First-principles data

Calculations on Li5Ni3Co2O10 [P-1] with r2SCAN+U yield a largest magnetic moment from the spin density integrated over an atomic sphere of 1.60 μ_B.

With r2SCAN meta-GGA, we obtain for the zirconium vanadium palladium arsenide Zr2VPd4As4 [#6] a largest magnetic moment from the spin density integrated over an atomic sphere of 1.75 μ_B.

Calculations on the potassium manganese zirconium sulfide K2MnZr3S8 [#160] with r2SCAN+rVV10 yield a largest magnetic moment from the spin density integrated over an atomic sphere of 4.32 μ_B.

With r2SCAN meta-GGA, we obtain for the strontium manganese germanide SrMn6Ge6 [#65] a largest magnetic moment from the spin density integrated over an atomic sphere of 3.62 μ_B.

Calculations on AgZn2WO6 [P21/c] with r2SCAN meta-GGA yield a largest magnetic moment from the spin density integrated over an atomic sphere of 0.38 μ_B and a stabilization energy of the best altermagnetic state over the best competing magnetic state of -26 meV per magnetic atom.

Calculations on Os2Sr6ON6 [#148] with r2SCAN meta-GGA yield a largest magnetic moment from the spin density integrated over an atomic sphere of 0.45 μ_B.

Calculations on CeNiGa2 [Cmmm] with r2SCAN meta-GGA yield a largest magnetic moment from the spin density integrated over an atomic sphere of 0.86 μ_B.

With r2SCAN meta-GGA, we obtain for YSc2Al2 [P4/mbm] a largest magnetic moment from the spin density integrated over an atomic sphere of 0.32 μ_B, a mean spin splitting ⟨ΔEs⟩ of the filled bands (topmost 1 eV) of 0.020 eV, an average spin splitting within 1 eV above the conduction band minimum of 0.023 eV, a largest transport spin polarization of 0.0 % and a stabilization energy of the best altermagnetic state over the best competing magnetic state of 1.1 meV per magnetic atom.

Calculations on AgTeO4 [Pca21] with r2SCAN meta-GGA yield a largest magnetic moment from the spin density integrated over an atomic sphere of 0.37 μ_B, a mean spin splitting ⟨ΔEs⟩ of the filled bands (topmost 1 eV) of 0.020 eV, an average spin splitting within 1 eV above the conduction band minimum of 0.026 eV and a stabilization energy of the best altermagnetic state over the best competing magnetic state of 0.6 meV per magnetic atom.

With r2SCAN meta-GGA, we obtain for Ti2Sn intermetallic [#62] a largest magnetic moment from the spin density integrated over an atomic sphere of 0.64 μ_B and a stabilization energy of the best altermagnetic state over the best competing magnetic state of -11 meV per magnetic atom.

With r2SCAN+rVV10, we obtain for Nb2VSe6 [P-1] a largest magnetic moment from the spin density integrated over an atomic sphere of 1.85 μ_B.

Calculations on V3CS3 [#11] with r2SCAN meta-GGA yield a largest magnetic moment from the spin density integrated over an atomic sphere of 0.99 μ_B.

Calculations on the nickel manganese sulfide Ni2MnS6 [#12] with r2SCAN+rVV10 yield a largest magnetic moment from the spin density integrated over an atomic sphere of 2.90 μ_B.

Calculations on CoCu7 intermetallic [#225] with r2SCAN meta-GGA yield a largest magnetic moment from the spin density integrated over an atomic sphere of 1.85 μ_B.

With r2SCAN+rVV10, we obtain for the calcium silver uranium selenide Ca2Ag3USe6 [#12] a largest magnetic moment from the spin density integrated over an atomic sphere of 1.42 μ_B.

Calculations on Cr3SiB4 [#47] with r2SCAN meta-GGA yield a largest magnetic moment from the spin density integrated over an atomic sphere of 1.62 μ_B.

Calculations on PuO4C [#194] with r2SCAN+U yield a largest magnetic moment from the spin density integrated over an atomic sphere of 3.47 μ_B.

Calculations on the lanthanum rhodium iridium oxide LaRhIrO6 [#163] with r2SCAN meta-GGA yield a largest magnetic moment from the spin density integrated over an atomic sphere of 0.89 μ_B.

With r2SCAN+U, we obtain for the cadmium zinc nickel fluoride CdZnNi2F8 [#65] a largest magnetic moment from the spin density integrated over an atomic sphere of 1.75 μ_B.

Calculations on CaMg14FeO16 [Pmmm] with r2SCAN+U yield a largest magnetic moment from the spin density integrated over an atomic sphere of 3.37 μ_B.

With r2SCAN+U+rVV10, we obtain for the potassium copper chromium chloride KCuCrCl6 [#5] a largest magnetic moment from the spin density integrated over an atomic sphere of 2.70 μ_B.

Calculations on HfTiMoO6 [P42nm] with r2SCAN+U yield a largest magnetic moment from the spin density integrated over an atomic sphere of 1.12 μ_B and a stabilization energy of the best altermagnetic state over the best competing magnetic state of -3.9 meV per magnetic atom.

Calculations on ZnCm2Po2O6(SO4)2 [#2] with r2SCAN meta-GGA yield a largest magnetic moment from the spin density integrated over an atomic sphere of 6.37 μ_B.

In the lab, VMoO5 (P4/n) shows an ordered moment of 0.41 μB (for V, 2 K, neutron powder diffraction). Calculations on VMoO5 [Cm] with r2SCAN+U yield a largest magnetic moment from the spin density integrated over an atomic sphere of 0.63 μ_B.